{"formula": "zinc-blende AlAs", "case": "(110) surface, 16.2 Å thick film", "xc": "RPBE", "remark": "doubtful: it includes the strain energy of another functional's geometry", "surface energy [J m⁻²]": 0.65}
{"formula": "indium gallium nitride (InGaN2)", "sg": "P3m1, #156", "case": "(11-20) surface, 6.7 Å thick film", "xc": "PBE+D3(BJ)", "CBM depth below vacuum [eV]": 4.53}
{"formula": "2H-SnS2", "case": "neutral Sn on the S site (Sn_S), (0001) biaxial strain ε = +1%, 27-atom cell, Sn-rich limit", "xc": "r2SCAN+D3(BJ)", "remark": "doubtful: it includes the strain energy of another functional's geometry", "E_form [eV]": 2.14}
{"formula": "magnesium chromium oxide (MgCr2O4)", "sg": "I41/amd, #141", "xc": "PBEsol+U", "computed maximum gap around the Fermi energy [eV]": 2.440, "computed gap between the highest occupied and lowest unoccupied levels [eV]": 2.440, "experiment": "MgCr2O4 (Fd-3m): band gap 3.47 eV (nanostructure, UV-vis absorbance)"}